DFT results

Mn3Pd9B5 (space group P-62m) by PBE => magnetization M 0.2 Bohr magnetons per atom
NbTaCN (space group No. 25), uniaxial strain ∥ [010]: +3%, transverse dimensions constant by r²SCAN => computed band gap Eg 0.0 eV
W2HgMgO8 (space group No. 3) by PBEsol => formation energy from the elements -2.0 eV atom⁻¹
HfNBr (space group Pmmn) by PBE+D3(BJ) (remark: without LO-TO splitting) => highest-frequency Γ mode without LO–TO splitting 679 1/cm
Cu3FeZr2 (space group No. 166) by EAM (force field) => Hill shear modulus 65.81 GPa, Hill-averaged Young's modulus 171.8 GPa, elastic tensor component C11 259.3 GPa, elastic tensor component C12 107.2 GPa, elastic tensor component C13 89.52 GPa, elastic tensor component C33 238.3 GPa
strontium aluminum niobate (space group No. 123), -0.8% (001) biaxial strain by CHGNet 0.3.0+D3(BJ) (machine-learned potential) => atomic volume 12 Å³ per atom
Zn5CaO6 (space group No. 157) by MACE-MPA-0 (machine-learned potential) => atomic volume 13 Å³ per atom
ordered AlSe0.5S0.5 (space group No. 164) by PET-OMAD-S+D3(BJ) (machine-learned potential) => atomic volume 22 Å³ per atom
ScAl5N6 (space group C2/m), -2% uniaxial strain along [010] by PET-OMat-S+D3(BJ) (machine-learned potential) => atomic volume 9 Å³ per atom
PdCoFe2 (space group No. 65) by PBEsol => atomic volume 12 Å³ per atom
CuCrTiSe4 (space group Ima2) by BLYP (remark: doubtful: it includes the strain energy of another functional's geometry) => formation energy from the elements -0.7 eV atom⁻¹
HfTiO4 (space group P21/c), -1% uniaxial strain along [100] by PBEsol => unit-cell parameter a 5.542 Å, unit-cell edge length b 4.760 Å, cell length c 5.596 Å, ρ_calc 7.090 g cm⁻³, mean NN distance 1.966 Å, shortest bond length from O to its first coordination sphere 1.932 Å; vs experiment: unstrained HfTiO4 (Pbcn): density = 7.21 g/cm³
W4SeTe7 (space group Pm) by PBE+D3(BJ) => computed band gap Eg 0.0 eV
hafnia (space group No. 12) by AM05 => computed band gap Eg 5.0 eV; vs experiment: HfO2 (phase not stated): band gap = 6.0 eV (gate oxide)
aluminum nitride, uniaxial strain ∥ [0001]: -1.6% by PBEsol+D3 (remark: without LO-TO splitting) => highest-frequency Γ mode without LO–TO splitting 742 1/cm; vs experiment: AlN (F-43m): highest zone-centre phonon = 646 cm⁻¹ (film, infrared spectroscopic ellipsometry)
InLi (space group No. 221) by revPBE+D3(BJ) => bulk modulus K 39 GPa; vs experiment: bulk modulus = 46 GPa (β-brass type, high-pressure phase, zero-pressure value from fit)
C15 V2Ta (space group No. 227) by RPBE => atomic volume 15 Å³ per atom; vs experiment: volume = 15.29 Å³/atom (diffraction)
vacancy-ordered double perovskite cesium tellurium chloride by PBEsol => computed band gap Eg 2.6 eV; vs experiment: optical gap = 2.51 eV (powder, optical absorption edge)
Sn2Pb2SeSTe2 (space group No. 6), -1% (001) biaxial strain by PBE (remark: doubtful: the gap is so narrow that the bands may be inverted) => conduction-band effective mass 0.17 m0
In3BiO6 (space group No. 146) by MACE-MPA-0 (machine-learned potential) => bulk modulus K 132 GPa
SnZrHf2S8 (space group No. 121) by mBJ => conduction-band effective mass 0.66 m0
AlCuAgPt (space group No. 47), uniaxial strain ∥ [010]: +0.8% by LAK => electronic density of states near the Fermi level (within about 0.2 eV) 0.328 states/eV per atom, average Fermi velocity 8.027 10⁵ m/s
YbGePI (space group No. 160) by r2SCAN+rVV10 (remark: 4f levels left out) => harmonic average of the effective mass of holes over crystal directions 0.533 m0
B1 magnesium sulfide, +2% (001) biaxial strain by PBEsol (remark: without LO-TO splitting) => highest-frequency Γ mode without LO–TO splitting 272 1/cm; vs experiment: unstrained MgS (Fm-3m): highest zone-centre phonon = 240 cm⁻¹ (infrared spectroscopy)
Al2ScYO6 (space group No. 164) by LDA => harmonic average of the effective mass of holes over crystal directions 1.171 m0
CoLi8O6 (space group No. 185), uniaxial strain ∥ [0001]: +2%, transverse dimensions constant by CHGNet 0.3.0 (machine-learned potential) => energy relative to the unstrained structure 1.040 meV per atom, axial stress under uniaxial loading (tensile positive) 1.654 GPa
berlinite-type gallium phosphate, +1.5% (0001) biaxial strain by PBE => energy relative to the unstrained structure 0.845 meV per atom, average of the two in-plane principal stresses (tension taken as positive) 0.974 GPa
ordered Sb2Se0.5Te2.5, freestanding sheet, both in-plane lattice constants changed by +2% by PET-MAD-S 1.6 (machine-learned potential) => energy relative to the unstrained structure 5.511 meV per atom, mean in-plane 2D stress (positive = tensile) 1.346 N/m
Ta5P6 (space group No. 193), uniaxial strain ∥ [11-20]: +2% by PBE => unit-cell parameter a 6.058 Å, cell length c 11.70 Å, ρ_calc 9.629 g cm⁻³, mean NN distance 2.511 Å, shortest bond length from Ta to its first coordination sphere 2.508 Å, longest Ta bond length in the first coordination shell 2.603 Å
ordered InP0.2Sb0.8 (space group No. 160) by PBE => atomic volume 34 Å³ per atom
CeB6 (space group Pm-3m), +1% uniaxial strain along [111] by SevenNet-l3i5 (machine-learned potential) => atomic volume 10 Å³ per atom; vs experiment: unstrained CeB6 (Pm-3m): volume = 10.11 Å³/atom (100 K, diffraction)
AlInMgO4 (space group No. 160), uniaxial strain ∥ [0001]: +0.5% by PBEsol => energy relative to the unstrained structure 0.137 meV per atom, axial stress under uniaxial loading (tensile positive) 0.991 GPa